Calculated properties

r²SCAN predicts that Cr2GdSi2 (space group I4/mmm, #139) has a calculated band-gap energy of 0.00 eV.
PBE predicts that GaLiSi2O6 (space group C2/c, #15) has a formation enthalpy of -2.45 eV/atom.
r²SCAN gives Co3Lu2Si (space group P63/mmc, #194) a mean atomic volume of 14.9 Å³/atom.
r2SCAN+rVV10 gives Al2MnTe4 (space group I-4, #82) a formation enthalpy of -0.55 eV/atom.
HSE06 predicts that LiBe(SO4)F (space group C2) has a calculated band-gap energy of 8.58 eV.
r²SCAN predicts that Fe2KO4 (space group R-3, #148) has a ρ of 3.44 g/cm^3, a cohesive energy of 4.67 eV/atom and a DOS(E_F) of 0.214 per eV per atom.
PBE predicts that LuAu (space group Cmcm) has a ρ of 13.55 g/cm^3, a decomposition energy (negative if stable) of -84 meV atom⁻¹, a cohesive energy of 4.48 eV/atom and a DOS(E_F) of 0.71 per eV per atom.
r²SCAN predicts that AlLiSiO4 (space group I-4, #82) has a formation enthalpy of -2.97 eV/atom. Measurements on AlLiSiO4 (phase not stated) find a formation enthalpy of -2124.2 kJ/mol (298 K).
r²SCAN predicts that RhBaSb (space group P213, #198) has a ρ of 6.87 g/cm^3, a cohesive energy of 4.25 eV/atom and a DOS(E_F) of 0.25 per eV per atom.
r2SCAN+rVV10 gives Ta2PbS3 (space group P-6m2, #187) a calculated band-gap energy of 0.00 eV.
PBE predicts that TaMnNi2 (space group I4/mmm) has a largest atomic magnetic moment of 2.22 μ_B, a μ_0M of 0.55 T, a magnitude of the spin polarization at the Fermi level of 39 % and a FM stabilisation energy against the most favourable competing order of 16 meV per magnetic atom.
r2SCAN+U predicts that Ac2MnPdO6 (space group Fm-3m) has a ρ of 9.14 g/cm^3.
r²SCAN gives cubic Laves phase Al2U a magnetization M of 0.00 Bohr magnetons per atom.
r2SCAN+rVV10 predicts that CuFeO3H2F (space group Cc, #9) has a calculated band-gap energy of 1.16 eV.
r²SCAN predicts that half-Heusler BiPtY has a formation enthalpy of -1.17 eV/atom.
r²SCAN gives CuEuAs (space group P63/mmc, #194) a magnetization M of 2.33 Bohr magnetons per atom. Measurements on it find a saturation moment per atom of 2.333 μB (hexagonal Ni2In-type, single crystal, in a saturating field, 2 K, vibrating sample magnetometry).